With MACE-MPA-0 (machine-learned potential), we obtain for cadmium metagermanate [R3̄c] (ε_biax = -1% in the (0001) plane) an energy relative to the unstrained cell of 2.878 meV/atom and a mean in-plane stress, positive in tension of -4.368 GPa.

With GGA-PBE, we obtain for Hf2NbVSi4 [Pmmm] (on the lattice of Ti2NbVSi4) a mean distance to the nearest neighbour of 2.559 Å and a mean distance from the Hf site to its 12 nearest neighbours of 2.762 Å.

Calculations on polar orthorhombic zirconium(IV) oxide ([010] axis strained uniaxially by -3%) with HSE06@PBE yield a computed band gap of 5.77 eV. Measurements on unstrained ZrO2 (P21/c) find a band gap of 5.5 eV.

Calculations on PtPb₂ [I4/mcm] with PET-OMat-S (machine-learned potential) yield an energy of formation of -0.15 eV per atom.

Calculations on elemental sulfur [Pbam] with HSEsol yield a computed band gap of 0.00 eV. When S (Fddd) is measured, the band gap is 2.65 eV (298 K).

Calculations on α-disodium disulfide (ε_biax = +2% in the (0001) plane) with GLLB-SC yield a mean electron mass of 0.41 electron masses.

With GGA-PBEsol, we obtain for Pt3Cd3Al2 [Pmm2] a density of 12.37 g/cm³, a mean distance to the nearest neighbour of 2.764 Å, a lattice constant a of 4.432 Å, a lattice constant b of 5.726 Å, a lattice constant c of 5.164 Å and a mean distance from the Al site to its first shell of neighbours of 2.782 Å.

With GGA-PBE, we obtain for rutile titanium(IV) oxide a volume of 10.7 Å³ per atom. Measurements on TiO2 (P42/mnm) find a volume of 10.41 Å³/atom (diffraction).

Calculations on Sc₃TaO₇ [C222₁] (ε_biax = +1.6% in the (010) plane) with GGA-PBEsol yield a volume of 11.8 Å³ per atom.

With r2SCAN meta-GGA, we obtain for Cu2CoSn [Fm-3m] a computed band gap of 0.00 eV.

With DFT-LDA, we obtain for Zr₂CN [P4/mmm] ([001] axis strained uniaxially by -3%) a lowest optical phonon at the zone centre (negative if imaginary) of 229.1 cm⁻¹.

With SevenNet-l3i5 (machine-learned potential), we obtain for ZrHfO4 [P4/mmm] a volume of 11.1 Å³ per atom.

Calculations on MoSSe [Cm] (at 1 GPa) with PBE+D3(BJ) yield a longest distance from Se to its first shell of neighbours of 2.526 Å and a change in volume of -1.892 %.

Calculations on Mo₃ReS₈ [Pmm2] ([100] axis strained uniaxially by +0.5%) with PBE+D3(BJ) yield a volume of 17.2 Å³ per atom.

Calculations on MgO [Pm-3n] (-2% biaxial strain in the (001) plane) with GGA-PBE yield a lowest optical phonon at the zone centre (negative if imaginary) of 178.9 cm⁻¹ and a mean electronic relative permittivity of 2.587. Measurements on unstrained MgO (Fm-3m) find an electronic permittivity of 3 (from n squared).

With PBE+D3(BJ), we obtain for CdHgZnS3 [P3m1] (-1% biaxial strain in the (0001) plane) a computed band gap of 0.55 eV.